Calculated properties

Q: What does r²SCANh give for SnGeO4 (space group Pmn2_1, no. 31) (+4.5% uniaxial deformation along [100])?
A: The calculated direct gap Eg,dir is 2.272 eV.

Q: What does DFT (r2SCAN) give for layered LiTiO2?
A: The density of states within about 0.2 eV of the Fermi energy is 0.400 states/eV per atom and the Fermi velocity averaged over the Fermi surface is 3.819 10⁵ m/s.

Task: estimate the GFN1-xTB (tight binding) result for 3R-WS2 (space group R3m) (at 0.5 GPa) (remark: doubtful: it relaxed to a cell whose proportions differ from the given one's by over 8%).
Answer: atomic volume 16.8 Å³/atom
When WS2 (R3m) at ambient pressure is measured, the volume is 17.74 Å³/atom (diffraction).

Task: estimate the PBE+D3(BJ) result for Hf2ZrS6 (space group P-3m1, no. 164) (+1.5% [11-20]/[1-100] shear strain).
Answer: hole effective mass (harmonic mean over directions) 0.634 mₑ, energy relative to the unstrained structure 0.886 meV/atom and shear stress component 0.875 GPa

Task: estimate the SCAN result for RbLuAsI (space group R3m, no. 160).
Answer: formation energy from the elements -1.36 eV per atom

Task: estimate the PBE+D3(BJ) result for ZnSiN2 (space group R3m, no. 160).
Answer: elastic stiffness c13 90.08 GPa, elastic stiffness c33 364.8 GPa, elastic stiffness c44 79.25 GPa, Poisson's ratio (Hill) 0.275, longitudinal acoustic velocity (polycrystalline average) 7.941 km s⁻¹ and vt (polycrystal) 4.422 km s⁻¹

Q: What does DFT (PBE) give for PtPd2NiSi4 (space group Pm, no. 6) ((100) in-plane biaxial strain of +1.6%)?
A: The length of lattice vector a is 5.444 Å, the lattice parameter b is 3.544 Å, the unit-cell parameter c is 6.107 Å, the theoretical density is 8.159 g/cm³, the mean nearest-neighbour (NN) spacing is 2.406 Å and the smallest first-neighbour distance of platinum is 2.487 Å.

Task: estimate the DFT (r2SCAN) result for LiOH (space group P4/nmm).
Answer: calculated energy band gap 4.91 eV